CdSr2O3 (C2/c) by r2SCAN => bulk modulus B 71 GPa
Hf4NdLa3O14 (R-3m) by GW (G₀W₀@r²SCAN) (remark: 4f levels left out) => calculated band-gap energy 6.37 eV
InCuOS (C2/m) by r2SCAN => formation energy from the elements -0.96 eV atom⁻¹
Ga3ZnON3 (P1) by HSE06 => V/N 11.5 Å3/atom
CdI2-type zirconium(IV) telluride by r²SCAN+rVV10 => total magnetic moment per atom 0.00 Bohr magnetons per atom
Ga2Cu3Ba (Cmcm) by r2SCAN => V/N 18.4 Å3/atom
La3Se4 (I-43d) by r²SCAN+rVV10 => bulk modulus B 73 GPa
Sc6Cu2O (P21/c), (011) surface by r2SCAN => surface energy σ 1.56 J/m^2
HfBa2Li2Se5 (C2/m) by HSE06 => calculated band-gap energy 1.59 eV
LaYO2(O2) (Cm), Li on Y's site by the study of a defect (r²SCAN, against HSE06's band edges, with one trapped carrier's self-interaction removed) => defect formation energy for a midgap Fermi level, minimized over the allowed atomic chemical potentials -0.49 eV
RuAgF7 (P2_1/c) by r²SCAN+rVV10 => V/N 13.6 Å3/atom [lab value: volume 14.41 Å³/atom (diffraction)]
SnTeS (P2_1/c) by r²SCAN+rVV10 => density 4.65 g cm⁻³, signed distance to the hull of all other phases (positive above) 112 meV/atom, atomisation energy per atom 3.26 eV atom⁻¹
Zn4Te3Se (P-43m) by r²SCAN+rVV10 => bulk modulus B 55 GPa
GaNbTi(11-20) surface (P6_3/mmc) by the study of adsorption in HSE06 (starting from r²SCAN's structures) => Ead of O using HSE06 -2.912 eV
Zn3Ni4Fe(0 0 1) surface (P4/mmm) by r2SCAN => surface energy σ 1.85 J/m^2
Ni4La3Si4 (Immm) by PBEsol => shear modulus G 40 GPa, Young's modulus (Y) 106 GPa